| Crystal | Space group | System | Method | Volume [Å^3/atom] | lab value |
|---|---|---|---|---|---|
| cubic MgRuPdIn | F-43m | biaxially strained by -2.4% in the (111) plane | DFT-HSE06 | 15.4 | - |
| rhombohedral ordered Ge0.375Si0.625 | R3m | -0.8% strain applied along the [0001] axis | DFT-PBEsol | 20.9 | - |
| triclinic CsSnTeS2 | P1 | - | PET-OMat-S (machine-learned potential) | 38.9 | - |
| tetragonal HfTi2In | P4/mmm | - | PET-MAD-S 1.6 (machine-learned potential) | 19.1 | - |
| tetragonal MgAg2GeSe4 | I-4 | - | DFT-r2SCAN | 25.8 | - |
| tetragonal Li3NbO4 (lithium orthoniobate) | I4/mmm | biaxially strained by -0.75% in the (110) plane | r²SCAN+D3(BJ)-ATM | 8.7 | unstrained Li3NbO4 (C2/m): volume 9.48 Å³/atom (300 K, diffraction) |
| trigonal GaSiSb | P-3m1 | - | MS1 | 25.8 | - |
| HfZr3Ti2N6 | P-3m1 | - | N12 | 10.8 | - |